NiSi [P63/mmc], started as NiAs type by DFT-PBEsol → mean atomic volume 12.4 Å3/atom [expt.: NiSi (Pnma): volume 12.15 Å³/atom (diffraction)]
alpha-B [R-3m] by DFT-r2SCAN → mean atomic volume 7.2 Å3/atom [expt.: volume 7.32 Å³/atom (diffraction)]
ordered Hf0.25Ti0.75O2 [Cm], biaxial ε_∥ = -1.5%, (100) plane by GFN1-xTB (tight binding) (remark: doubtful) → CBM effective mass 2.73 m_0
OsC2 [Pmmn], on the lattice of OsB2 by DFT-PBEsol → computed bandgap 0.00 eV
monoclinic InSe, biaxial ε_∥ = +3.6%, (001) plane by vdW-DF-cx → mean atomic volume 26.5 Å3/atom
GeS [R3m] by MACE-MPA-0 (machine-learned potential) (remark: without LO-TO splitting) → maximum zone-center phonon frequency (no LO-TO splitting) 202 1/cm
ordered InSe0.5S0.5 [P-3m1], biaxial ε_∥ = -1.5%, (0001) plane by PBE+D3(BJ) → computed direct band gap 0.824 eV
ordered In0.125Ga0.625Sc0.25N [P-42m] by r2SCAN+rVV10 → computed direct band gap 2.448 eV